When TiO2 (P42/mnm) is measured, a = 4.584, c = 2.953 Å (rutile) and the density is 4.25 g/cm³ (rutile). According to DFT (PBEsol), rutile (TiO₂) has a lattice constant a of 4.594 Å, a lattice constant c of 2.940 Å, a density of 4.274 g/cm³, a mean distance to the nearest neighbour of 1.943 Å, a shortest distance from Ti to its first shell of neighbours of 1.943 Å and a longest distance from Ti to its first shell of neighbours of 1.978 Å.
At the DFT (PBEsol) level, trigonal Zn₆S₃SeTe₂ in P3m1, No. 156 (-0.8% biaxial strain parallel to (0001)) shows a lattice constant a of 3.954 Å, a lattice constant c of 19.76 Å, a density of 5.104 g/cm³, a mean distance to the nearest neighbour of 2.385 Å, a shortest distance from Se to its first shell of neighbours of 2.420 Å and a longest distance from Se to its first shell of neighbours of 2.435 Å.
In the lab, CuF2 (P21/c) shows a density of 4.85 g/cm³. According to r2SCAN+D3(BJ), orthorhombic CuF₂ in Pbca, No. 61 has a lattice constant a of 4.664 Å, a lattice constant b of 5.053 Å, a density of 5.215 g/cm³, a mean distance to the nearest neighbour of 1.900 Å, a shortest distance from F to its first shell of neighbours of 1.900 Å and a longest distance from F to its first shell of neighbours of 1.905 Å.
According to DFT (PBEsol), TaVO5 in P2/m (at 20 GPa) has a lattice constant a of 3.615 Å, a lattice constant b of 3.517 Å, a lattice constant c of 12.20 Å, a density of 6.771 g/cm³, a mean distance to the nearest neighbour of 1.808 Å and a shortest distance from V to its first shell of neighbours of 1.729 Å.
According to DFT (PBEsol), trigonal Mg₃SeTe₂ in P3m1, No. 156 has a lattice constant a of 4.431 Å, a lattice constant c of 10.88 Å, a density of 3.653 g/cm³, a mean distance to the nearest neighbour of 2.676 Å, a shortest distance from Mg to its first shell of neighbours of 2.570 Å and a longest distance from Mg to its first shell of neighbours of 2.785 Å.
Measurements on unstrained Sn3CuHf5 (P63/mcm) find a = 8.51 Å (X-ray powder diffraction). At the DFT (PBEsol) level, hexagonal Sn₃CuHf₅ in P6₃/mcm, No. 193 (+1.2% uniaxial strain parallel to [0001]) shows a lattice constant a of 8.457 Å, a lattice constant c of 5.814 Å, a density of 12.10 g/cm³, a mean distance to the nearest neighbour of 2.790 Å, a shortest distance from Hf to its first shell of neighbours of 2.653 Å and a longest distance from Hf to its first shell of neighbours of 3.093 Å.
At the r2SCAN meta-GGA level, monoclinic Al₃MoTi₄ in Cm, No. 8 (-3% biaxial strain parallel to (100)) shows a lattice constant a of 10.28 Å, a lattice constant b of 8.914 Å, a lattice constant c of 2.749 Å, a density of 4.878 g/cm³, a mean distance to the nearest neighbour of 2.674 Å and a shortest distance from Ti to its first shell of neighbours of 2.637 Å.
Experiment gives unstrained ReK2Br6 (J1_1 type, Fm-3m) a density of 4.4 g/cm³ (X-ray density). Experiment gives unstrained ReK2Br6 (face-centred cubic, Fm-3m) a = 10.38 Å. According to DFT (PBE), cubic ReK₂Br₆ in Fm3̄m, No. 225 (+2% biaxial strain parallel to (111)) (remark: not the ground state) has a lattice constant a of 10.74 Å, a density of 3.989 g/cm³, a mean distance to the nearest neighbour of 2.797 Å, a shortest distance from K to its first shell of neighbours of 3.719 Å, a longest distance from K to its first shell of neighbours of 3.843 Å and a strain normal to the (111) plane of -1.377 %.
According to DFT (PBE), tetragonal Ti₂InKO₆ in I4̄2m, No. 121 (under 4 GPa) has a lattice constant a of 5.400 Å, a lattice constant c of 7.787 Å, a density of 5.055 g/cm³, a mean distance to the nearest neighbour of 2.057 Å and a mean distance from the K site to its 12 nearest neighbours of 2.754 Å.
According to PBE+D3(BJ), hexagonal VWS₄ in P6̄m2, No. 187 (+0.5% uniaxial strain parallel to [11̄00]) has a lattice constant a of 3.157 Å, a lattice constant c of 11.84 Å, a density of 5.915 g/cm³, a mean distance to the nearest neighbour of 2.374 Å, a shortest distance from S to its first shell of neighbours of 2.343 Å and a longest distance from S to its first shell of neighbours of 2.408 Å.
According to PBE+D3(BJ), Mo4Se3Te5 in Pm (-1% biaxial strain in the (001) plane) has a lattice constant a of 6.159 Å, a lattice constant b of 3.340 Å, a lattice constant c of 13.30 Å, a density of 7.682 g/cm³, a mean distance to the nearest neighbour of 2.617 Å and a shortest distance from Te to its first shell of neighbours of 2.688 Å.
According to DFT (PBEsol), CuBiS3 in R-3c (at 6 GPa) has a lattice constant a of 7.471 Å, a lattice constant c of 11.11 Å, a density of 6.838 g/cm³, a mean distance to the nearest neighbour of 2.270 Å and a shortest distance from Bi to another atom of 2.779 Å.
At the DFT (PBEsol) level, tetragonal BiBa₄AsSb₂O₁₂ in I4/mmm, No. 139 (-1% uniaxial strain parallel to [001]) shows a lattice constant a of 5.917 Å, a lattice constant c of 16.73 Å, a density of 7.192 g/cm³, a mean distance to the nearest neighbour of 2.180 Å, a shortest distance from Ba to its first shell of neighbours of 2.935 Å and a longest distance from Ba to its first shell of neighbours of 2.989 Å.
According to PBE+D3(BJ), trigonal SnZrS₃Se in P3m1, No. 156 (-3.6% biaxial strain parallel to (0001)) has a lattice constant a of 3.546 Å, a lattice constant c of 12.00 Å, a density of 4.893 g/cm³, a mean distance to the nearest neighbour of 2.561 Å, a shortest distance from Sn to its first shell of neighbours of 2.550 Å and a longest distance from Sn to its first shell of neighbours of 2.550 Å.
According to DFT (PBE), GeSi3O8 in C2/m (+2.25% biaxial strain in the (010) plane) has a lattice constant a of 8.773 Å, a lattice constant b of 5.435 Å, a lattice constant c of 4.397 Å, a density of 4.513 g/cm³, a mean distance to the nearest neighbour of 1.782 Å and a shortest distance from Ge to its first shell of neighbours of 1.868 Å.
When K2TeCl6 (K2PtCl6 type (J1_1), Fm-3m) at ambient pressure is measured, a = 10.16 Å. When K2TeCl6 (phase not stated) at ambient pressure is measured, the density is 2.68 g/cm³. According to DFT (PBEsol), cubic K₂TeCl₆ in Fm3̄m, No. 225 (under 4 GPa) has a lattice constant a of 9.559 Å, a density of 3.183 g/cm³, a mean distance to the nearest neighbour of 2.692 Å, a shortest distance from Te to its first shell of neighbours of 2.495 Å, a longest distance from Te to its first shell of neighbours of 2.495 Å and a change in volume of -14.70 %.